Simulation summary

Cu2CdSnS3Se in Cc by v2-sregTM -> calculated band gap 0.00 eV
orthorhombic WSTe in Aem2, No. 39, at the lattice parameters of HfSTe by HSE06 -> calculated band gap 0.00 eV
monoclinic C2H6Hg2O6S2 in C2/c, No. 15, at 4.5 GPa by MS0 -> calculated band gap 3.30 eV
triclinic C10H6Cl2N4 in P-1, No. 2 by DD-PBE0 -> calculated band gap 3.76 eV
tetragonal CuMoFe2Pt4 in P4/mmm, No. 123, +1.5% biaxial strain in (001), no Poisson relaxation by HSE06 -> calculated band gap 0.00 eV
tetragonal V6Ga2C in I4/mmm, No. 139 by PBEsol+DMFT -> calculated band gap 0.00 eV
tetragonal niobium disulfide (NbS2) in P42/mnm, No. 136 by PBEsol -> calculated band gap 0.00 eV; vs experiment: NbS2 (P63/mmc): band gap = 0 eV (a metal, no gap)
cubic Ba6MgPbO2 in Fm-3m, No. 225, (001) in-plane biaxial strain of +2% by HSE06 -> calculated band gap 0.00 eV
orthorhombic Zr2TiPd2Si3 in Cmc21, No. 36, at the lattice parameters of Zr2TiCo2Si3 by HSE06 -> calculated band gap 0.00 eV
trigonal ordered Sc0.5Ga0.5N in P-3m1, No. 164 by HSE06 -> calculated band gap 1.59 eV
monoclinic GaSeBr7 in Pc, No. 7, -1% [100] uniaxial strain by PBEsol0 -> calculated band gap 3.80 eV
MgNiO2 in Pmmm by r2SCAN -> calculated band gap 2.40 eV